DFT results

HSE06@PBE gives Al$_8$Te$_3$Se$_3$S$_2$ in P3m1 a computed band gap of 1.29 eV.

DFT (PBEsol) gives indium aluminum oxide (InAlO$_3$) in R32 ((10-10) biaxial strain, ε$_∥$ = +2%, ε$_⊥$ = 0) a strain energy of 10.43 meV per atom and a mean in-plane stress (negative in compression) of 8.100 GPa.

DFT (PBEsol) gives Ag (ε_[110] = -3%, uniaxial) a mean atomic volume of 16.5 A^3/atom. Experimentally, unstrained Ag (Fm-3m) has a volume of 17.06 Å³/atom (diffraction).

r2SCAN meta-GGA gives barium hafnium lead oxide (Ba$_2$HfPbO$_6$) in P4/mmm (ε_[001] = -1.2%, uniaxial) an avg. transverse strain ε$_T$ of 0.269 %.

r2SCAN meta-GGA gives ZrSiC$_2$ in P6$_3$mc an E$_{form}$ of -0.10 eV/atom.

SCAN gives antiperovskite Sc3InC in Pm-3m a mean atomic volume of 18.6 A^3/atom.

DFT (PBE) predicts that cinnabar-type CdTe in P3121 (+0.75% biaxial strain in the (0001) plane) has a mean atomic volume of 32.2 A^3/atom. Experimentally, unstrained CdTe (F-43m) has a volume of 34.01 Å³/atom (diffraction).

DFT (PBEsol) predicts that CaTi$_2$GeO$_6$ in Fm-3m (lattice parameters set to CaTi$_2$SnO$_6$ values) has an average nearest-neighbour interatomic distance of 2.098 angstrom and an average Ge-site bond length (12 nearest neighbors) of 2.740 angstrom.